Computed values

* Ti8MgPdZn2 in I4/mmm, tetragonal: HSE06 density of states within about 0.4 eV of the Fermi level 0.520 states/eV per atom
* CrNbN2 in Cm, monoclinic: PBEsol density of states within about 0.4 eV of the Fermi level 0.315 states/eV per atom, largest spin moment on one atom 2.248 μB
* Hf2ZrNbO8 in C2/m, monoclinic: r2SCAN density of states within about 0.4 eV of the Fermi level 0.447 states/eV per atom
* MgZrRuRh in P-43m: HSE06 density of states within about 0.4 eV of the Fermi level 0.366 states/eV per atom
* CaMg5ZnCu in C2/c, monoclinic: HSE12s density of states within about 0.4 eV of the Fermi level 0.399 states/eV per atom
* SrLaVO4 in Cmcm, orthorhombic: BLYP density of states within about 0.4 eV of the Fermi level 0.293 states/eV per atom, spin polarisation near the Fermi level 80.06 %, largest spin moment on one atom 1.613 μB
* Ru5Co2 in C2/m, monoclinic, spins parallel: HSE06 density of states within about 0.4 eV of the Fermi level 0.672 states/eV per atom, spin polarisation near the Fermi level -3.80 %, largest spin moment on one atom 2.117 μB
* SnPbCd6Se6Te2 in Pm, on the lattice of SnPbGe6Se6Te2: PBEsol density of states within about 0.4 eV of the Fermi level 0.147 states/eV per atom
* CdAg3 in Pnma, orthorhombic: SOGGA density of states within about 0.4 eV of the Fermi level 0.274 states/eV per atom, energy relative to the Pm-3m structure 9.41 meV/atom
* Ti3Ru2Ir in P4/mmm, tetragonal: OFR2 density of states within about 0.4 eV of the Fermi level 0.776 states/eV per atom
* Zr3TaSe8 in R-3m, rhombohedral: HSE06 density of states within about 0.4 eV of the Fermi level 0.281 states/eV per atom
* ZrSi6CGe6 in R3m, rhombohedral: PBEsol density of states within about 0.4 eV of the Fermi level 0.313 states/eV per atom
* Sc6Ru4CuAu in I4/mmm: r2SCAN-L density of states within about 0.4 eV of the Fermi level 0.497 states/eV per atom
* CuCoSnSe4 in Imma, orthorhombic, +3% biaxial strain in the (001) plane: AM05 density of states within about 0.4 eV of the Fermi level 0.444 states/eV per atom
* KCoF3 in P4/mmm, tetragonal, +0.75% uniaxial strain along [001]: PBEsol density of states within about 0.4 eV of the Fermi level 0.685 states/eV per atom, largest spin moment on one atom 2.635 μB, energy relative to the unstrained cell 0.145 meV/atom, uniaxial stress, positive in tension 0.843 GPa [observed: unstrained KCoF3 (P4/mmm): ordered moment 3.33 μB (powder, for Co, neutron diffraction)]
* Sc2HfZr3Al6 in Imm2, orthorhombic, Imm2 order with 67% unlike pairs: HSE06 density of states within about 0.4 eV of the Fermi level 0.557 states/eV per atom